First-principles data

Formula	Space group	System	experiment	Functional	Remark	Result
monoclinic MoZrSe5	No. 6	at 2.5 GPa	-	PBE	doubtful: the cells may differ in a second way, such as a distortion that only some of them made, so their differences needn't come from the stated change	DOS near E_F (about ±0.4 eV) 0.474 states/eV per atom
alpha-Al2O3	R-3c	-	band gap 8.8 eV	PBEsol	-	calculated E_g^dir 6.035 eV
hexagonal Mo3TaSe8	No. 187	-1.6% biaxial strain in the (0001) plane	-	PBE+D3(BJ)	doubtful	DOS near E_F (about ±0.4 eV) 0.216 states/eV per atom
trigonal ordered AlP0.5As0.5	No. 156	+1.2% biaxial strain in the (0001) plane	-	LDA	-	strain energy 3.398 meV per atom; mean in-plane stress σ_∥ (positive = tensile) 2.111 GPa